Computed values

LaMn12Fe [Fm-3c] | DFT-PBE | volume 12.5 Å³ per atom
SiO₂ [I4₁/amd] | DFT-PBEsol | volume 8.6 Å³ per atom; vs experiment: SiO2 (P3221): volume 13.03 Å³/atom (diffraction)
SnHfO₄ [R3̄m] | RPBE+U | volume 11.3 Å³ per atom
NiCo2Al3 [P-3m1] | EAM (force field) | volume 13.1 Å³ per atom
HfN [P63/mmc], +1.6% uniaxial strain along [0001] | WC | volume 11.5 Å³ per atom; vs experiment: unstrained HfN (Fm-3m): volume 11.53 Å³/atom (diffraction)
MgK₂F₂Cl₂ [I4/mmm] | PET-MAD-S 1.6 (machine-learned potential) | volume 23.3 Å³ per atom
NiCu₂Se₃ [P6̄m2] | SevenNet-0 (machine-learned potential) | volume 20.0 Å³ per atom
L11 NiCu [R-3m] | DFT-PBEsol | volume 10.8 Å³ per atom
TeBr₂ [P4₂/mnm], at 1 GPa | r2SCAN+D3(BJ) | volume 38.6 Å³ per atom
MgZn3Se4 [Pm] | DFT-PBEsol | volume 23.4 Å³ per atom
Ni₁₂Lu₂P₇ [P6̄], +1.5% biaxial strain in the (0001) plane | PET-OMAD-S (machine-learned potential) | volume 12.0 Å³ per atom
GaAlAu₂SSe₃ [P3m1] | PBE+D3(BJ) | volume 22.8 Å³ per atom
PbSb₂Te₄ [R3̄m], +4.5% biaxial strain in the (0001) plane | DFT (LDA) | volume 32.8 Å³ per atom
Fe₂CdSr₃O₆ [C2/m] | DFT-PBE | volume 14.5 Å³ per atom
Al₃W₂ [Fmmm] | DFT-PBE | volume 15.6 Å³ per atom
ZB InP | PBE+D3 | volume 26.2 Å³ per atom; vs experiment: volume 25.41 Å³/atom (diffraction)
NiCoSi₄ [R3̄m], +3% biaxial strain in the (0001) plane | vdW-DF-cx | volume 13.5 Å³ per atom
γ-TiH [P4₂/mmc], at 2.5 GPa | DFT (LDA) | volume 9.3 Å³ per atom
zinc-blende InAs [F-43m], -1.2% biaxial strain in the (111) plane | CHGNet 0.3.0 (machine-learned potential) | volume 29.4 Å³ per atom; vs experiment: unstrained InAs (F-43m): volume 27.79 Å³/atom (diffraction)
TaLaO₄ [I4̄m2], +0.5% uniaxial strain along [110] | DFT-PBEsol | volume 16.0 Å³ per atom; vs experiment: unstrained TaLaO4 (Cmc21): volume 13.70 Å³/atom (diffraction)
Al₂Ga₂InSb₅ [Imm2], at 2 GPa | DFT-PBEsol | volume 29.0 Å³ per atom
Al₂CS [R3m], +0.5% uniaxial strain along [1-100] | PET-OMAD-S (machine-learned potential) | volume 15.4 Å³ per atom
Sn₂GeSi₅ [R3m], -1% biaxial strain in the (100) plane | GFN1-xTB (tight binding) | volume 24.3 Å³ per atom
β-Mg₃As₂ [P3̄m1] | BLYP+D3(BJ) | volume 20.2 Å³ per atom; vs experiment: Mg3As2 (Pn-3m): volume 22.70 Å³/atom (diffraction)